Calculated properties

compound & space group & system & method & remark & result & experiment \\
\hline
MoV2S6 & R-3 & ε = +2.4% along [11-20], all other strain components zero & r2SCAN+rVV10 & without LO-TO splitting & maximum zone-center phonon frequency (no LO-TO splitting) 436 cm⁻¹ & - \\
Ti2ZnSn & P4/mmm & - & LDA & - & atomic volume 16.3 Å3/atom & - \\
SnGe7Si4 & P3m1 & - & PET-MAD-S 1.6 (machine-learned potential) & - & stiffness matrix element C44 34.71 GPa; Hill-averaged Poisson ratio 0.248; empirical Vickers hardness estimate 6.252 GPa; polycrystalline longitudinal sound velocity 5.256 km s⁻¹; polycrystalline shear wave velocity 3.042 km s⁻¹; Debye temperature from elastic constants 354.1 K & - \\
Hf4O & Pm-3m & - & PBEsol & - & atomic volume 17.7 Å3/atom & - \\
B7NP6 & I-4m2 & - & r2SCAN & - & heat of formation -0.39 eV/atom & - \\
FrAsN2 & Fd-3m & - & LDA+SOC & - & Voigt–Reuss–Hill shear modulus 78.66 GPa; Hill Young's modulus EH 194.1 GPa; stiffness matrix element C11 179.8 GPa; stiffness matrix element C12 92.62 GPa; stiffness matrix element C44 116.7 GPa; Hill-averaged Poisson ratio 0.234 & - \\
NbCuCo4 & F-43m & - & LDA (VWN) & - & density of states within about 0.2 eV of the Fermi energy 1.462 states/eV per atom; DOS spin polarization near EF -54.72 %; largest single-site spin moment (m_max) 0.799 μ_B & - \\
Nb4Mo3Ni & Pmmm & - & HSE06 & - & calculated band gap Eg 0.00 eV & - \\
RbLa2TlSe4 & P-6m2 & in the RbY2TlSe4 lattice & revPBE0 & - & calculated band gap Eg 2.92 eV & - \\
MgHfIrGa & F-43m & - & r2SCAN & - & atomic volume 16.2 Å3/atom & - \\
Ba2Sr2AsSbI2 & P2/m & - & MACE-MPA-0 (machine-learned potential) & - & Voigt–Reuss–Hill shear modulus 13.98 GPa; Hill Young's modulus EH 34.05 GPa; Hill-averaged Poisson ratio 0.218; polycrystalline longitudinal sound velocity 2.948 km s⁻¹; polycrystalline shear wave velocity 1.771 km s⁻¹; Debye temperature from elastic constants 167.9 K & - \\
SnTiPtSe6 & R3 & - & MS-PBEl & doubtful: it includes the strain energy of another functional's geometry & mixing energy relative to SnPt2Se6 and SnTi2Se6 in the R-3 structure 33.29 meV/atom & - \\
Rb2ZrCl2I4 & C2/m & - & r2SCAN & - & length of lattice vector a 13.07 Å; b 8.210 Å; cell parameter along the c axis 6.589 Å; mass density 3.999 g cm⁻³; mean nearest-neighbor separation 2.869 Å; conventional unit cell angle β 99.07 deg & - \\
MgTe & R3m & - & HSE06 & - & calculated smallest valence-to-conduction band gap at the same k-point 3.282 eV & MgTe (F-43m): band gap 3.67 eV (2 K) \\
Y3LuSb2Te2 & Cm & - & PBEsol & - & atomic volume 28.0 Å3/atom & - \\
Ca3W2N6 & I4/mmm & - & r2SCAN & - & minimum optical phonon frequency ω_min at the Γ point (imaginary modes negative) 66.97 cm⁻¹ & - \\